Within PBEsol+SOC, Zr₂As [I4/mmm] ([001] axis strained uniaxially by -2%) is found to have a calculated band gap of 0.00 eV.
Within HSE06, MoPt₂ [Immm] (+1.6% equibiaxial strain in (100)) is found to have a calculated band gap of 0.00 eV.
Within HSE06, BaInBi [P3m1] is found to have a calculated band gap of 0.64 eV.
Within HSE06, Sr3S2Te [P-3m1] is found to have a calculated band gap of 2.37 eV.
Within r2SCAN, ZrVCoSi2 [I-4m2] is found to have a calculated band gap of 0.00 eV.
Within HSE06, YRuO₃ [Pnma] (+0.8% equibiaxial strain in (010)) (remark: doubtful) is found to have a calculated band gap of 1.38 eV. Experimentally, unstrained YRuO3 (Pnma) has a band gap of 0.07 eV (temperature dependence of resistivity).
anorpiment (As₂S₃) was studied in rVV10, where its calculated band gap equals 1.58 eV. As measured, As2S3 (amorphous) has an optical gap of 2.4 eV (Tauc gap, bulk glass, approximate).
Within HSE06, ZnHg₂SeTe₂ [P3m1] is found to have a calculated band gap of 0.17 eV.
Within HSE06, AlB₂N₃ [Cm] ([100] axis strained uniaxially by -1%) is found to have a calculated band gap of 4.02 eV.
CeIrPt [Imma] was studied in PBEsol, where its calculated band gap equals 0.00 eV.
Within vdW-DF-cx, Zr₂AuZn [Pmm2] is found to have a calculated band gap of 0.00 eV.
KGaSe2 [C2/c] (+2.4% biaxial strain in the (001) plane, other dimensions held) was studied in r2SCANh, where its calculated band gap equals 3.49 eV.
Al₅N₂Sb₃ [Imm2] was studied in PBEsol, where its calculated band gap equals 0.00 eV.
AuAg₄ [I4/m] (under 10 GPa pressure) was studied in r2SCAN+SOC, where its calculated band gap equals 0.00 eV.
Within HISS, Nb₃Co₂Cu [P-3m1] is found to have a calculated band gap of 0.00 eV.
Within TM, Ti4ZrN4 [I4/m] (on the lattice of Hf4ZrN4) is found to have a calculated band gap of 0.00 eV.
Within HSE06, InGa₅NP₄As [R3] is found to have a calculated band gap of 0.99 eV.
BiSF [P6₃mc] was studied in PBEsol, where its calculated band gap equals 1.66 eV.
Within r2SCAN, Ba2AuO2I [R-3m] is found to have a calculated band gap of 2.52 eV.
BaPb2O3 [Imma] was studied in HSE06, where its calculated band gap equals 2.21 eV.
BaAl₂O₄ [C2] was studied in LDA (remark: doubtful), where its calculated band gap equals 4.06 eV. When BaAl2O4 (P63) is measured, the optical gap is 6.5 eV (roughly, at 10 K, by ultraviolet excitation spectroscopy, on a powder).
Within rVV10, ordered Si₀.₅Ge₀.₅Cl₂ [Pmn2₁] (+2% equibiaxial strain in (100)) is found to have a calculated band gap of 1.75 eV.
AlInGaBAs₄ [Pm] (under 1.5 GPa pressure) was studied in HSE06, where its calculated band gap equals 0.95 eV.
In4AlSb5 [I-4m2] was studied in LAK, where its calculated band gap equals 0.64 eV.
Zn₇S₃Te₄ [Imm2] was studied in PBEsol, where its calculated band gap equals 0.61 eV.
Within r2SCAN, LaAu₂Ag₂ [I4/mmm] is found to have a calculated band gap of 0.00 eV.
Within r2SCAN+rVV10, Cu₃In [I4/mmm] is found to have a calculated band gap of 0.00 eV.
W₈Al₃C [P422] was studied in rev-vdW-DF2, where its calculated band gap equals 0.00 eV.
Within BEEF-vdW, Sr₂Sb₂O₂S₃ [C2/m] (+1.2% equibiaxial strain in (001)) is found to have a calculated band gap of 1.19 eV. As measured, unstrained Sr2Sb2O2S3 (P21/c) has a band gap of 2.44 eV (powder, diffuse reflectance).
Within LDA, V₂HfWS₈ [Pmm2] is found to have a calculated band gap of 0.00 eV.
Hf₆CNO [P312] (-4.5% axial strain along [1-100] at fixed cross-section) was studied in HSE06, where its calculated band gap equals 0.00 eV.
Within r2SCAN+rVV10, La₂O₂Se [I4/mmm] (+1% equibiaxial strain in (001)) is found to have a calculated band gap of 2.91 eV.